Simulation summary

GaSb<sub>2</sub>Se [C2/m, #12] / HSE12s / calculated VBM–CBM gap: 0.62 eV
Ba<sub>3</sub>NiRu<sub>2</sub>Ir<sub>3</sub>As<sub>6</sub> [F222, #22], -1.2% biaxial strain in the (100) plane / r²SCAN / lattice parameter along the a axis: 5.870 Å / unit cell dimension b: 12.61 Å / cell parameter along the c axis: 17.05 Å / density: 8.947 g cm⁻³ / average nearest-neighbor distance ⟨d<sub>NN</sub>⟩: 2.605 Å / minimum first-shell distance around Ir: 2.410 Å
CoPd [Pmma], -3% biaxial strain in the (001) plane / vdW-DF / calculated VBM–CBM gap: 0.00 eV; vs experiment: unstrained Pd0.5Co0.5 (alloy): band gap = 0 eV (metallic, no gap)
cinnabar-type HgSe [P3221], +1.2% shear strain between [11-20] and [1-100] / GW (G0W0@HSE06) / calculated direct gap E<sub>g</sub>,dir: 1.772 eV / median of the optical transition energies: 4.544 eV; vs experiment: unstrained HgSe (F-43m): band gap = 0.0 eV (zero-gap material)
Li<sub>4</sub>TiS<sub>4</sub> [I-42m, #121] / GGA-PBEsol / bulk modulus B: 27 GPa
Ge<sub>7</sub>Si<sub>2</sub>C [R3m, #160], at 3 GPa / HSE / DOS within ~0.2 eV of E<sub>F</sub>: 0.043 states/eV per atom
InSeBr [P3m1, #156] / WC (remark: doubtful) / harmonic average of the effective mass of holes over crystal directions: 0.479 m_e
cubic perovskite PbHfO<sub>3</sub> / r2SCAN50 / calculated VBM–CBM gap: 6.22 eV; vs experiment: PbHfO3 (perovskite, Pbam): band gap = 3.4 eV (optical measurement)
BaCdTiSe<sub>4</sub> [P2<sub>1</sub>/m, #11] / r²SCAN / calculated VBM–CBM gap: 1.64 eV
C<sub>18</sub>H<sub>10</sub>Cl<sub>2</sub>O<sub>2</sub>Se<sub>2</sub> [P2<sub>1</sub>/c, #14] / DFT-LDA / effective mass of electrons: 2.00 m_e
CoRhCl6 [R-3] / HSE / calculated VBM–CBM gap: 0.00 eV
Hf2CuCo3 [P63/mmc] / HSE / DOS within ~0.4 eV of E<sub>F</sub>: 0.540 states/eV per atom / spin polarisation of the electronic states near the Fermi level: -13.64 % / largest local spin magnetic moment μ<sub>spin</sub>: 1.903 μ_B
TiMo<sub>2</sub>S<sub>8</sub> [C2/m, #12] / r2SCAN+rVV10 / density: 3.623 g cm⁻³ / average nearest-neighbor distance ⟨d<sub>NN</sub>⟩: 2.273 Å / lattice parameter along the a axis: 10.10 Å / unit cell dimension b: 7.069 Å / cell parameter along the c axis: 6.486 Å / lattice angle β of the conventional cell: 100.8 °
ZrV<sub>2</sub>O<sub>6</sub> [Cm, #8], spins up-up-down / r2SCAN-L / net spin moment: 0.08 μ_B/atom
Y<sub>3</sub>Tl [Pm-3m, #221], +0.75% biaxial strain in the (111) plane / GGA-PBEsol / lowest zone-center optical phonon frequency (negative if imaginary): 83.19 cm⁻¹
SrPtAl<sub>2</sub> [P2<sub>1</sub>/m, #11] / r²SCAN / DOS within ~0.4 eV of E<sub>F</sub>: 0.439 states/eV per atom / arithmetic mean of the Voigt and Reuss shear moduli: 39.41 GPa / VRH-averaged elastic modulus E: 98.41 GPa / ν (Hill average): 0.249 / longitudinal sound velocity v<sub>l</sub> (polycrystalline): 4.339 km s⁻¹ / transverse wave speed c<sub>T</sub> in a polycrystalline solid: 2.510 km s⁻¹
CaAg<sub>2</sub>CuF<sub>8</sub> [I-4, #82] / GGA-PBEsol / ΔE<sub>f</sub>: -1.82 eV/atom
K<sub>2</sub>ZrF<sub>6</sub> [P-62m, #189] / r²SCAN / bulk modulus B: 59 GPa
ScInTe2 [P-3m1] / r²SCAN / lattice parameter along the a axis: 4.218 Å / cell parameter along the c axis: 8.184 Å / density: 5.465 g cm⁻³ / average nearest-neighbor distance ⟨d<sub>NN</sub>⟩: 3.074 Å
RbAu<sub>2</sub>As [Cmcm, #63] / r²SCAN / ΔE<sub>f</sub>: -0.42 eV/atom
RhNi3Cu4 [I4/mmm], at 15 GPa / MACE-MPA-0 (machine-learned potential) / average volume per atom: 11.1 Å3/atom
MoWPt4 [C2/m], -0.8% biaxial strain in the (100) plane / r²SCAN / lattice parameter along the a axis: 4.850 Å / unit cell dimension b: 8.247 Å / cell parameter along the c axis: 4.791 Å / density: 19.52 g cm⁻³ / average nearest-neighbor distance ⟨d<sub>NN</sub>⟩: 2.715 Å / minimum first-shell distance around Pt: 2.695 Å
LiLu<sub>2</sub>NbO<sub>6</sub> [P2<sub>1</sub>/c, #14] / HSE / minimum first-shell distance around Lu: 2.173 Å / maximum first-shell bond length around lutetium: 2.765 Å
Ti<sub>2</sub>RhAl<sub>5</sub> [C2/m, #12] / HSE / lowest zone-center optical phonon frequency (negative if imaginary): -77.91 cm⁻¹
MgV<sub>3</sub>N [Pm-3m, #221] / HSE / net spin moment: 0.83 μ_B/atom
C<sub>8</sub>H<sub>7</sub>BrO<sub>2</sub> [P-1, #2], at 6 GPa / DSH / calculated VBM–CBM gap: 4.03 eV
Rh<sub>6</sub>CoNiAl<sub>8</sub> [I4/mmm, #139], -1.5% biaxial strain in the (001) plane / HSE / calculated VBM–CBM gap: 0.00 eV
TaCu [P4/nmm, #129] / r2SCAN+rVV10 / DOS within ~0.2 eV of E<sub>F</sub>: 0.731 states/eV per atom / mean carrier speed at the Fermi energy: 4.667 10⁵ m/s
AlB2-type TiB<sub>2</sub> [P6/mmm, #191] / v2-sregTM / DOS within ~0.2 eV of E<sub>F</sub>: 0.134 states/eV per atom
3C-BaRuO<sub>3</sub>, at 12 GPa / GGA-PBEsol (remark: doubtful) / arithmetic mean of the Voigt and Reuss shear moduli: 103.7 GPa / VRH-averaged elastic modulus E: 271.7 GPa / c<sub>11</sub>: 382.0 GPa / c<sub>12</sub>: 166.1 GPa / c<sub>44</sub>: 101.0 GPa / ν (Hill average): 0.310
Co<sub>3</sub>FeAl<sub>4</sub> [P4/mmm, #123] / GGA-PBEsol / DOS within ~0.2 eV of E<sub>F</sub>: 0.522 states/eV per atom / spin polarisation of the electronic states near the Fermi level: -33.18 % / largest local spin magnetic moment μ<sub>spin</sub>: 0.341 μ_B
ZnSbAs [P3m1, #156] / r²SCAN / DOS within ~0.2 eV of E<sub>F</sub>: 0.365 states/eV per atom